Calculated properties

Cs$_2$RbVTe$_4$ in No. 62 was studied in r²SCAN+rVV10, where its average volume per atom equals 43.0 Å³ per atom.

As2Se3 in C2/m was studied in HSE06+D3, where its average volume per atom equals 22.3 Å³ per atom. In the lab, As2Se3 (C2/m) shows a volume of 23.13 Å³/atom (diffraction).

Ti$_4$ON$_3$ in No. 221 was studied in r2SCAN meta-GGA, where its average volume per atom equals 9.5 Å³ per atom.

Within r2SCAN meta-GGA, ScGeAsTe$_4$ in No. 62 is found to have an average volume per atom of 31.0 Å³ per atom.

Tl4CdNb2O8 in P-4 was studied in HSE06 hybrid DFT, where its average volume per atom equals 24.9 Å³ per atom.

Within r2SCAN meta-GGA, Ni$_5$Si$_3$ in No. 15 is found to have an average volume per atom of 11.2 Å³ per atom.

Within r²SCAN+rVV10, tetraarsenic pentasulfide in No. 11 is found to have an average volume per atom of 25.2 Å³ per atom. Experiment gives it a volume of 25.16 Å³/atom (diffraction).

Within r²SCAN+rVV10, magnesium selenide in No. 194 is found to have an average volume per atom of 20.3 Å³ per atom.